Computed values

La3Cu2Sn4 (space group C2/m)
functional: HISS
V/N: 27 Å^3/atom

Pd2Co (space group Cmcm), FM configuration
functional: PBEsol
V/N: 13 Å^3/atom

copper aluminum sulfide (space group R3m)
functional: PET-MAD-S 1.6 (machine-learned potential)
V/N: 16 Å^3/atom
experiment: CuAlS2 (I-42d): volume = 18.57 Å³/atom (diffraction)

AlNF (space group C2/m)
functional: LDA
V/N: 17 Å^3/atom

D03 triiron aluminide, under biaxial strain of -2% in the (111) plane
functional: PBEsol
V/N: 11 Å^3/atom

AuCu2Ag5 (space group Amm2)
functional: MACE-MPA-0 (machine-learned potential)
V/N: 17 Å^3/atom

Fe2CuSe4 (space group C2/m)
functional: PET-OMat-S (machine-learned potential)
V/N: 17 Å^3/atom

Bi2FeNb6 (space group P-62m)
functional: r²SCAN+rVV10
V/N: 19 Å^3/atom

krypton (space group Fm-3m)
functional: HSE06+D3
V/N: 55 Å^3/atom

Zn4CdSe4Te (space group R3m), under biaxial strain of -1% in the (0001) plane
functional: PBEsol
V/N: 24 Å^3/atom

Al8Ga2P4Sb5As (space group C2)
functional: CHGNet 0.3.0 (machine-learned potential)
V/N: 25 Å^3/atom

CuAu-ordered GaInP2
functional: PBEsol
V/N: 23 Å^3/atom

InB3N4 (space group Amm2), under biaxial strain of -0.75% in the (010) plane
functional: PET-OMAD-S (machine-learned potential)
V/N: 10 Å^3/atom

Pb2AlLiO6 (space group P-31m)
functional: MACE-MPA-0 (machine-learned potential)
V/N: 12 Å^3/atom

In5RuHf (space group P4/mmm)
functional: HSE06
V/N: 21 Å^3/atom

TiCaP2O8 (space group C2/m), under biaxial strain of +2.4% in the (100) plane
functional: PBEsol
V/N: 13 Å^3/atom

cadmium aluminate (space group P2_1/m), under biaxial strain of +2% in the (001) plane
functional: PBEsol
V/N: 11 Å^3/atom

CuIr3Zr2Si4 (space group P-4m2)
functional: optB86b-vdW
V/N: 16 Å^3/atom

VSiSe (space group P4/nmm)
functional: rev-vdW-DF2
V/N: 17 Å^3/atom

HfTiSn2Se2Te6 (space group P1)
functional: rVV10
remark: doubtful: it relaxed to a cell whose proportions differ from the given one's by over 8%
V/N: 31 Å^3/atom

Al4SiC4 (space group P6_3mc)
functional: PBEsol
V/N: 11 Å^3/atom
experiment: volume = 11.20 Å³/atom (298 K, diffraction)

Ti3Al (space group P63/mmc), +1% biaxial strain in the (11-20) plane
functional: r2SCAN
V/N: 17 Å^3/atom
experiment: unstrained Ti3Al (P63/mmc): volume = 16.72 Å³/atom (300 K, diffraction)

Mg5Cd2S7 (space group R3m)
functional: PBEsol
V/N: 23 Å^3/atom

Lu2MgSiO6 (space group R-3)
functional: r²SCAN+rVV10
V/N: 10 Å^3/atom

Sn2CrO6 (space group P4_2/mnm)
functional: MACE-MPA-0 (machine-learned potential)
V/N: 12 Å^3/atom

pre-perovskite PTO (space group I4/m), -3.6% [001] uniaxial strain
functional: PBEsol
V/N: 14 Å^3/atom
experiment: unstrained PbTiO3 (I4/m): volume = 14.65 Å³/atom (293 K, diffraction)

ZnMgHg2Se4 (space group C2)
functional: PET-MAD-S 1.6 (machine-learned potential)
V/N: 27 Å^3/atom

TcCaBa2O6 (space group I4/m)
functional: PET-OMat-S (machine-learned potential)
V/N: 15 Å^3/atom

ZnMgGeSiAs4 (space group I-4), -1.2% [110] uniaxial strain
functional: PBEsol
V/N: 23 Å^3/atom

NaClF (space group I4/mmm)
functional: HSE06
V/N: 18 Å^3/atom

Cd6TiO8 (space group Fm-3m)
functional: r2SCAN
V/N: 14 Å^3/atom

C4H5N3O2 (space group P1)
functional: PET-MAD-S 1.6+D3(BJ) (machine-learned potential)
V/N: 9 Å^3/atom
experiment: volume = 9.69 Å³/atom (105 K, diffraction)